{"formula": "Pd1 Pt1 Ta6", "sg": "Pm-3", "xc": "HSE06", "calculated band gap [eV]": 0.00}
{"formula": "Au1 Nb1 S3", "sg": "P21/m", "case": "sheet, 2 monolayers", "xc": "r2SCAN+D3(BJ)", "electron affinity [eV]": 5.51}
{"formula": "h-tungstic oxide", "sg": "P6/mmm", "case": "Mn_W center, 16.7% Mn-doped", "xc": "PBEsol+U", "remark": "doubtful: the moment doesn't fit the electron count, so bands are partly filled on this k-mesh", "net spin moment of the cell [μB]": 1.579, "largest spin moment on one atom [μB]": 2.873}
{"formula": "Al5 Co2 Cu1 Ru2", "sg": "P4/mmm", "case": "neutral Ru_Al center (next to 6 Al, 4 Cu and 4 Ru), 40-atom host supercell", "xc": "SOGGA", "density of states within about 0.4 eV of the Fermi level [states/eV per atom]": 0.549}
{"formula": "cubic strontium titanium oxide", "sg": "Pm-3m", "case": "W_Ti center, on 1 of 8 sublattice sites", "xc": "PBEsol", "remark": "doubtful: the moment doesn't fit the electron count, so bands are partly filled on this k-mesh", "net spin moment of the cell [μB]": 0.667, "largest spin moment on one atom [μB]": 0.136}
{"formula": "Co8 Ga1", "sg": "I4/mmm", "xc": "PET-OMat-S (machine-learned potential)", "lowest optical phonon at the zone centre (negative if imaginary) [cm⁻¹]": 142.1}
{"formula": "cubic mercury(II) fluoride", "xc": "HSE06", "volume [Å³ per atom]": 14.4, "expt.": "volume 14.17 Å³/atom (diffraction)"}
{"formula": "Nb1 Rh1 Se2 Te2", "sg": "Pm", "case": "Cl_Se center (next to 2 Nb and 1 Rh), on 1 of 8 sublattice sites", "xc": "PET-OMat-S (machine-learned potential)", "remark": "doubtful: it includes the strain energy of another functional's geometry", "substitution energy [eV]": -0.19}
{"formula": "InBr3 (indium tribromide)", "sg": "C2/m", "xc": "PBEsol+D3", "calculated band gap [eV]": 2.57}
{"formula": "Cu2ZnSnS4 (copper zinc tin sulfide)", "sg": "I-42m", "case": "Ag_Zn center, on 1 of 4 sublattice sites", "xc": "PET-MAD-S 1.6 (machine-learned potential)", "substitution energy [eV]": 1.59}
{"formula": "Pt1 Rh5", "sg": "P4/mmm", "case": "(110) surface plane, 7.6 Å thick layer", "xc": "optB86b-vdW", "density of states within about 0.2 eV of the Fermi level [states/eV per atom]": 1.871}
{"formula": "Ir1 Mn2 Si1", "sg": "F-43m", "case": "(110) surface plane, 4.1 Å thick layer", "xc": "LDA", "remark": "doubtful: it includes the strain energy of another functional's geometry", "surface energy [J/m²]": 3.00}
{"formula": "Al1 In3 N3 P1", "sg": "Cm", "case": "(010) surface plane, 7.1 Å thick layer", "xc": "HLE16", "electron affinity [eV]": 4.51}
{"formula": "Ge2Si3C3", "sg": "Amm2", "case": "neutral Si vacancy (3-fold site), 32-atom cell", "xc": "v2-sregTM", "density of states within about 0.4 eV of the Fermi level [states/eV per atom]": 0.109}
{"formula": "Br6 Tl2 Zr1", "sg": "R-3", "case": "Nb_Zr center, on 1 of 4 sublattice sites", "xc": "Hartree-Fock", "net spin moment of the cell [μB]": 1, "largest spin moment on one atom [μB]": 0.878}
{"formula": "CuNb2O6 (copper(II) niobate)", "sg": "P-1", "case": "(100) surface plane, 10.9 Å thick layer", "xc": "r²SCAN", "remark": "not the ground state", "ionization potential [eV]": 6.26}
{"formula": "Ge1 Sb1 V6", "sg": "Pm-3", "case": "P_Sb center, on 1 of 4 sublattice sites", "xc": "PET-OMat-S (machine-learned potential)", "substitution energy [eV]": -1.86}
{"formula": "Hg1 Se1 Te1 Zn1", "sg": "Pmn21", "case": "(100) surface plane, 6.4 Å thick layer", "xc": "r²SCAN", "electron affinity [eV]": 3.95}
{"formula": "Au4 In1 Mg1 Sc2", "sg": "R-3m", "xc": "PBEsol", "volume [Å³ per atom]": 18.4}
{"formula": "B4 Ru1 W1", "sg": "P-6m2", "xc": "PET-MAD-S 1.6 (machine-learned potential)", "shear modulus (Hill average) [GPa]": 200.7, "Young's modulus (Hill average) [GPa]": 481.3, "elastic constant C11 [GPa]": 478.0, "elastic constant C12 [GPa]": 125.1, "elastic constant C13 [GPa]": 114.0, "elastic constant C33 [GPa]": 791.6}
{"formula": "Sn3 Y5", "sg": "P63/mcm", "case": "Lu_Y center (15-fold site), on 1 of 20 sublattice sites", "xc": "PET-OMat-S (machine-learned potential)", "substitution energy [eV]": 0.24}
{"formula": "Al12 Mo1", "sg": "Im-3", "case": "neutral Al_Mo center, 52-site supercell, μ_Mo at the Mo-rich limit", "xc": "optB88-vdW", "remark": "doubtful: it includes the strain energy of another functional's geometry", "defect formation energy [eV]": 2.18}
{"formula": "Ba2In2Bi2P", "sg": "C2/m", "case": "(010) surface, 10.8 Å film", "xc": "HISS", "work function [eV]": 3.56}
{"formula": "MgY4Ga3", "sg": "P4/mmm", "case": "neutral Ga vacancy (site 2 of 3), 32-atom cell, from the pure elements", "xc": "PET-OMat-S (machine-learned potential)", "defect formation energy [eV]": 2.16}
{"formula": "SrPdAu4", "sg": "P-6m2", "case": "neutral Pd-on-Au antisite (8-fold site), 36-atom cell", "xc": "r2SCAN+rVV10", "remark": "doubtful", "density of states within about 0.4 eV of the Fermi level [states/eV per atom]": 0.231}
{"formula": "NiSnSb2", "sg": "P3m1", "case": "(11-20) surface, 8.2 Å film", "xc": "PBEsol", "mean distance to the nearest neighbour [Å]": 2.539, "distance between the film's outermost nuclei [Å]": 6.202, "shortest distance between two atoms [Å]": 2.418}
{"formula": "alpha-zirconium(II) iodide", "case": "sheet, 4 monolayers", "xc": "r2SCAN+D3(BJ)", "hole mass (harmonic mean over directions) [m_e]": 0.835}
{"formula": "F1 O3 Se1 Y1", "sg": "P21/c", "case": "P_O center (3-fold site), on 1 of 12 sublattice sites", "xc": "LDA", "remark": "doubtful: it includes the strain energy of another functional's geometry", "substitution energy [eV]": 6.22}
{"formula": "Al2 C2 Cr1 Zr3", "sg": "P3m1", "case": "neutral Al_Zr center (site 1 of 3), 32-atom host supercell", "xc": "PBEsol+DMFT", "largest lasting moment of a d shell in the paramagnet [μB]": 1.198, "largest instantaneous moment of a d shell [μB]": 2.315}
{"formula": "C2 Hf3 N3 Zr2", "sg": "I4mm", "case": "(110) surface plane, 9.1 Å thick layer", "xc": "HSE06", "work function [eV]": 2.45}
{"formula": "full-Heusler Co2FeAl", "case": "Ru_Co center, 25% Ru-doped", "xc": "PBEsol", "density of states within about 0.4 eV of the Fermi level [states/eV per atom]": 0.487, "spin polarisation near the Fermi level [%]": 11.41, "net spin moment of the cell [μB]": 9.039, "largest spin moment on one atom [μB]": 2.768}
{"formula": "Ir1 La1 O1 Sb1", "sg": "P4/nmm", "xc": "HSEsol+SOC", "density of states within about 0.2 eV of the Fermi level [states/eV per atom]": 0.274}